Ba2Pd3Ge5 (Ibam) by PBEsol, at 300 K with vibrations => volume at 300 K with vibrations by PBEsol 20.84 Å³ per atom
Mo1 Nb1 O6 Rb1 (P4_1) by r2SCAN, quasi-harmonic to first order => thermal expansion along c at 300 K by r2SCAN -8.4 10⁻⁶/K
Ba1 O3 Ti1 (P4bm) by r2SCAN, of the electrons alone, at long wavelengths => refractive index 2.314, birefringence 0.075 [measured: Ba1 O3 Ti1 (P4mm): refractive index = 2.365 (at 546 nm); Ba1 O3 Ti1 (tetragonal, P4mm): size of the birefringence = 0.055 (single crystal, 298 K, negative, n_c - n_a = -0.055)]
Ba2LuBiO6 (R-3) by r²SCAN => formation energy -2.68 eV/atom
Cu2 S6 Ta3 (Cmcm) by optB86b-vdW => density 7.53 g/cm³, energy above competing phases 14 meV/atom, states at Fermi level 0.28 per eV per atom
Ge1 O4 Tl2 Zn1 (I-4) by HSE => calculated least direct gap 3.50 eV
Cu1 Li1 Pt2 (R-3m) by r²SCAN => density 13.98 g/cm³, energy above competing phases 47 meV/atom, cohesive energy 4.60 eV/atom, states at Fermi level 0.33 per eV per atom
Fe1 Pa7 (Cmcm) by r²SCAN => density 14.95 g/cm³, energy above competing phases 32 meV/atom, cohesive energy 6.14 eV/atom, states at Fermi level 1.54 per eV per atom
PbCN2 (Pnma) by r2SCAN+rVV10 => volume 15.5 Å³/atom [measured: PbCN2 (Pna21): volume = 15.75 Å³/atom (diffraction)]
Bi3 Pb4 Rb1 (R-3m) by r2SCAN, from the Fermi surface => mean plasma frequency 3.44 eV
K3NaP2O6F2 (P-3m1) by HSE => formation energy -2.50 eV/atom
Bi2 Ga2 Mg1 Se1 (P6_3/mmc) by rev-vdW-DF2 => density 6.05 g/cm³, energy above competing phases 184 meV/atom, states at Fermi level 0.25 per eV per atom
BaAuTl3 (I4mm) by GGA-PBEsol => resistivity at 300 K 40.9 μΩ cm
Br1 H1 O1 Tl2 (P2_1/m) by r2SCAN+rVV10 => volume 22.2 Å³/atom
CdBO2F (Cmc21) by r²SCAN => density 4.35 g/cm³, energy above competing phases 75 meV/atom, cohesive energy 5.02 eV/atom
Na2 O20 P1 Si2 Sr2 Ti4 V1 (C2) by r²SCAN => volume 12.0 Å³/atom
Al1 Au1 Mg1 (F-43m) by GGA-PBE => calculated band gap 0.00 eV
Hg2 In2 Li1 (Immm) by r²SCAN => density 9.36 g/cm³, energy above competing phases 22 meV/atom, cohesive energy 1.61 eV/atom, states at Fermi level 0.38 per eV per atom
NaMnAs (P4/nmm) by r²SCAN => calculated band gap 0.97 eV
Ge2 Li3 Mg1 Pd2 (P-4m2), pH: 7 by a Pourbaix diagram (r2SCAN, with tabulated energies of ions and oxides) => driving force to decompose in water at pH 7 and 1.23 V 3.47 eV per atom, share of its atoms other than O and H that dissolve or leave as gas at pH 7 and 1.23 V 75 %, volume of the solids with oxygen that it turns into at pH 7 and 1.23 V, over its own 0.4
NaCl-type TbN by r²SCAN (remark: 4f levels left out) => calculated band gap 0.36 eV
LiLa2TaO6 (P21/c) by r²SCAN => formation energy -3.39 eV/atom
Ba4Pd3Si5 (P-6m2) by r²SCAN => volume 25.9 Å³/atom
Bi2 O1 Sr4 (I4/mmm) by r2SCAN+rVV10 => density-of-states mass of the electrons 0.30 mₑ, electron mass in the lightest direction 0.19 mₑ, electron mass in the heaviest direction 0.90 mₑ, electrons' distance to the next band at their edge 0.37 eV, density-of-states mass of the holes 0.82 mₑ, hole mass in the lightest direction 0.30 mₑ
LiH2PO2 (C2/m) by r2SCAN+D4 => calculated band gap 5.76 eV
H5 K2 Pd1 (P4/mmm) by r2SCAN+rVV10 => volume 16.1 Å³/atom
CaTeO3 (P21/c) by r2SCAN+rVV10 => magnetic moment 0.00 μB/atom
LaCdAsO (P4/nmm), start: r²SCAN by derived from G0W0 from r2SCAN => calculated mismatch between the G0W0 gap and 1.7 eV 0.31 eV
Ga2 Rh3 Y1 (Imma) by r2SCAN+rVV10 => volume 16.6 Å³/atom
Li1 S2 Sb1 (C2/c) by HSE06 with spin-orbit coupling => excess of the least direct gap over the band gap by HSE06 with spin-orbit coupling 0.07 eV, narrowing of HSE06's band gap by spin-orbit coupling -0.02 eV
Al1 H2 N1 (P3m1) by r2SCAN+rVV10 => volume 9.6 Å³/atom
B2 Co2 Mg1 (I4/mmm) by r²SCAN => density 5.67 g/cm³, energy above competing phases -1 meV/atom, cohesive energy 4.92 eV/atom, states at Fermi level 0.21 per eV per atom